DFT results

LaLuO3 (P3m1), -1% uniaxial strain along [0001]
functional: GGA-PBEsol
computed lowest direct bandgap: 4.324 eV
experimental value: LaLuO3 (Pnma): optical gap 5.6 eV (at an unstated temperature, on a single crystal)

Y2Sc3InN6 (P3m1)
functional: SevenNet-l3i5 (machine-learned potential)
C44: 97.36 GPa
Poisson's ratio (Voigt–Reuss–Hill average): 0.254
polycrystalline longitudinal elastic wave velocity v_l: 7.595 km/s
S-wave velocity of the polycrystalline material: 4.361 km/s
Debye characteristic temperature from elastic data: 615.4 K

La2FeAlO6 (P4/mmm)
functional: GGA-PBE
N(E) within ~0.2 eV of E_F: 0.334 states/eV per atom

cobalt sulfate (CoSO4) (No. 63), spins alternating (001) planes
functional: r2SCAN+rVV10
magnetic moment: 0.0 μ_B/atom

2H-BaCoO3 (P63/mmc), +2% biaxial strain in the (0001) plane
functional: GGA-PBEsol
ε_zz (z normal to the (0001) plane): -0.502 %

2H-tin disulfide (No. 164), -3.6% uniaxial strain along [1-100]
functional: GW (G₀W₀@LDA)
computed lowest direct bandgap: 2.708 eV
experimental value: unstrained SnS2 (CdI2 type (C6), P-3m1): smallest direct gap 2.88 eV (direct transition, optical absorption)

Co3NiSi4 (R3)
functional: revTPSS
remark: doubtful: it includes the strain energy of another functional's geometry
enthalpy of formation: -0.7 eV atom⁻¹

ordered Ge0.5Si0.5O2 (No. 65), +1% uniaxial strain along [100]
functional: GGA-PBE
static k value: 14